HfNbSSeTe₂, 2D form | DFT-r2SCAN | density of states N(E) averaged over approximately EF ± 0.4 eV 0.466 states/eV per atom
N₂NbTa (space group P3m1) | LAK | density of states N(E) averaged over approximately EF ± 0.4 eV 0.153 states/eV per atom
AsGaMo (space group I4mm), Pb_Mo defect, 20% Pb doping | DFT-PBEsol | density of states N(E) averaged over approximately EF ± 0.4 eV 0.470 states/eV per atom
Hf₆InN₈Zr (space group I4/mmm), V_N⁰ defect (next to 6 Hf), supercell of 32 atoms | DFT-r2SCAN | density of states N(E) averaged over approximately EF ± 0.4 eV 0.298 states/eV per atom
SbBN2 (space group P3m1) | rev-vdW-DF2 (remark: doubtful: the average over energy may be far from the value at the Fermi level itself, and can even change the other way) | density of states N(E) averaged over approximately EF ± 0.4 eV 0.027 states/eV per atom
CGeSi₂ (space group Pmm2) | vdW-DF-cx | density of states N(E) averaged over approximately EF ± 0.4 eV 0.093 states/eV per atom
hcp elemental lithium | vdW-DF-C09 | density of states N(E) averaged over approximately EF ± 0.4 eV 0.473 states/eV per atom | Drude ħω_p (rms average over x, y and z) 6.554 eV | basal-plane Drude plasma energy ħω_p 6.526 eV | c-axis unscreened plasma energy 6.612 eV | direction-averaged resistivity scaling figure of merit (ρ0λ) 9.604 10⁻¹⁶ Ω m² | basal-plane ρλ 9.539 10⁻¹⁶ Ω m²; vs lab value: Li (Im-3m): plasma energy 6.4 eV (Drude fit to optical data), plasma energy 6.4 eV (by fitting optical data)
C₂NbTa (space group P1), Ti_Nb defect (site 2 of 3), sublattice concentration 1/6 | DFT-r2SCAN | density of states N(E) averaged over approximately EF ± 0.4 eV 0.324 states/eV per atom
Co₄NbTi (space group F-43m), Ta_Nb defect, sublattice concentration 1/4 | MS2 | density of states N(E) averaged over approximately EF ± 0.4 eV 1.010 states/eV per atom | spin polarization ratio near the Fermi energy 15.59 %
MoB4 (space group Immm) | DFT (LDA) | density of states N(E) averaged over approximately EF ± 0.4 eV 0.101 states/eV per atom
Co2NiAl (space group I4/mmm), Cd substituting for Al, 20% Cd | vdW-DF-cx | density of states N(E) averaged over approximately EF ± 0.4 eV 1.222 states/eV per atom | spin polarization ratio near the Fermi energy -61.74 % | total magnetic moment per cell 15.21 μB | highest spin moment of any atom 1.333 μB
As₂Co₂Sr (space group I4/mmm), Si_As defect, 10% Si doping | DFT-PBE | density of states N(E) averaged over approximately EF ± 0.4 eV 0.721 states/eV per atom | spin polarization ratio near the Fermi energy 14.60 % | total magnetic moment per cell 5.333 μB | highest spin moment of any atom 0.570 μB
CHf₂N₄Ti₃ (space group R3m) | DFT-PBEsol | density of states N(E) averaged over approximately EF ± 0.4 eV 0.344 states/eV per atom
tungsten mononitride (space group P6₃/mmc) | DFT-PBE | density of states N(E) averaged over approximately EF ± 0.4 eV 0.341 states/eV per atom
Hf2ZrNb2S10 (space group P1), neutral Hf-on-Nb antisite (site 1 of 2), 30-atom cell | DFT-r2SCAN | density of states N(E) averaged over approximately EF ± 0.4 eV 0.233 states/eV per atom
Ti3MoAl8 (space group Amm2), neutral Ti vacancy (site 3 of 3), 36-atom cell | DFT-PBEsol | density of states N(E) averaged over approximately EF ± 0.4 eV 0.513 states/eV per atom
MoNbS₂Se₂ (space group P3m1), V_Se⁰ defect (next to 3 Mo), supercell of 24 atoms | PBE+D3(BJ) (remark: doubtful) | density of states N(E) averaged over approximately EF ± 0.4 eV 0.518 states/eV per atom
InLuPd (space group P31m), Pd_Lu⁰ defect, supercell of 27 atoms | r²SCAN+SOC | density of states N(E) averaged over approximately EF ± 0.4 eV 0.534 states/eV per atom
NiAs-type chromium monoantimonide (space group P6₃/mmc) | DFT-PBE | density of states N(E) averaged over approximately EF ± 0.4 eV 0.573 states/eV per atom | spin polarization ratio near the Fermi energy 33.89 % | highest spin moment of any atom 2.843 μB; vs lab value: ordered moment 2.7 μB (for Cr, 298 K, neutron diffraction)
InLa₆Mg (space group P1) | PW91 | density of states N(E) averaged over approximately EF ± 0.4 eV 1.318 states/eV per atom
InGaAl2Sb4 (space group P222), Cd substituting for In, 25% Cd | DFT-PBEsol | density of states N(E) averaged over approximately EF ± 0.4 eV 0.364 states/eV per atom
CNZr₂ (space group R-3m), Hf_Zr defect, sublattice concentration 1/14 | DFT-PBE | density of states N(E) averaged over approximately EF ± 0.4 eV 0.244 states/eV per atom
Al₆TaTi (space group Cmmm), Al_Ti⁰ defect, supercell of 32 atoms | DFT-r2SCAN | density of states N(E) averaged over approximately EF ± 0.4 eV 0.300 states/eV per atom
CaCu5-type YCu5 (space group P6/mmm) | DFT-r2SCAN | density of states N(E) averaged over approximately EF ± 0.4 eV 0.488 states/eV per atom
CHfNZr (space group P3m1) | DFT (LDA) | density of states N(E) averaged over approximately EF ± 0.4 eV 0.316 states/eV per atom
platinum (space group Fm-3m) | DFT-r2SCAN | density of states N(E) averaged over approximately EF ± 0.4 eV 1.429 states/eV per atom
GeSiTi (space group P2₁/c) | DFT-PBEsol | density of states N(E) averaged over approximately EF ± 0.4 eV 0.351 states/eV per atom
CN₃Nb₂Ti₂ (space group I4/mmm), P_N defect (next to 2 Nb and 4 Ti), sublattice concentration 1/12 | DFT-PBE | density of states N(E) averaged over approximately EF ± 0.4 eV 0.419 states/eV per atom
BaSrTa2O6 (space group P4/mmm), N substituting for O (site 1 of 3), 16.7% N | DFT-r2SCAN (remark: doubtful) | density of states N(E) averaged over approximately EF ± 0.4 eV 0.195 states/eV per atom
CoGe₂RhV₂ (space group Pmn2₁) | vdW-DF-cx | density of states N(E) averaged over approximately EF ± 0.4 eV 0.938 states/eV per atom
Re2MoO9 (space group Cmmm), neutral Mo-on-Re antisite, 24-atom cell | BLYP | density of states N(E) averaged over approximately EF ± 0.4 eV 0.214 states/eV per atom
L12 CuPt3 (space group Pm-3m), neutral Cu vacancy, 32-atom cell | DFT-PBE | density of states N(E) averaged over approximately EF ± 0.4 eV 0.896 states/eV per atom